ordered Hf$_{0.75}$Zr$_{0.25}$O$_2$ in I-42m, [001] axis strained uniaxially by -2% / PW91 / electron effective mass m*: 0.78 mₑ
WS$_3$ (tungsten trisulfide) in Pm-3m, +2.4% isotropic strain within the (111) plane / PET-OMAD-S (machine-learned potential) / minimum optical phonon frequency ω$_{min}$ at the Γ point (imaginary modes negative): 15.58 cm-1
MnFeCo$_6$ intermetallic in P4/mmm / PET-OMat-S (machine-learned potential) / minimum optical phonon frequency ω$_{min}$ at the Γ point (imaginary modes negative): 148.7 cm-1
Rb$_2$Te (rubidium telluride) in P6$_3$/mmc, under an applied pressure of 4.5 GPa / DFT (LDA) / electron effective mass m*: 0.24 mₑ
Pb4SSeTe2 in Fmmm / DFT (LDA) / total-energy difference E − E(ordered Pmm2): -2.194 meV/atom
ScN (scandium nitride) in P6$_3$/mmc, -1.5% isotropic strain within the (0001) plane / DFT (LDA) / volume per atom: 13 A^3/atom [expt.: unstrained ScN (Fm-3m): volume 10.94 Å³/atom (diffraction)]
CoSbS$_2$Te$_2$ in P-6m2 / DFT (r2SCAN) / D(E) averaged from about 0.2 eV below to about 0.2 eV above E$_F$: 0.519 states/eV per atom
Co4GeSi3 in R3, +0.5% biaxial strain in the (0001) plane / DFT-PBE / strain energy: 0.553 meV/atom / average of the two in-plane principal stresses (tension taken as positive): 1.851 GPa
Ge$_2$Al$_2$Te$_5$ in P-3m1, in the unit cell of Ge$_2$Ga$_2$Te$_5$ / DFT (r2SCAN) (remark: doubtful) / D(E) averaged from about 0.2 eV below to about 0.2 eV above E$_F$: 0.100 states/eV per atom
ordered PbS$_{0.5}$Se$_{0.5}$ in P4/nmm / DFT (r2SCAN) / calculated band gap: 0.6 eV [expt.: PbS0.5Se0.5 (alloy, Fm-3m): band gap 0.33 eV (300 K)]
SnO$_2$ (tin dioxide), 2D form / DFT-PBE / ionisation energy: 8.3 eV
α-quartz silica in P3$_2$21 / rSCAN / formation enthalpy: -3.1 eV/atom [expt.: formation enthalpy -910.94 kJ/mol (alpha, 298 K)]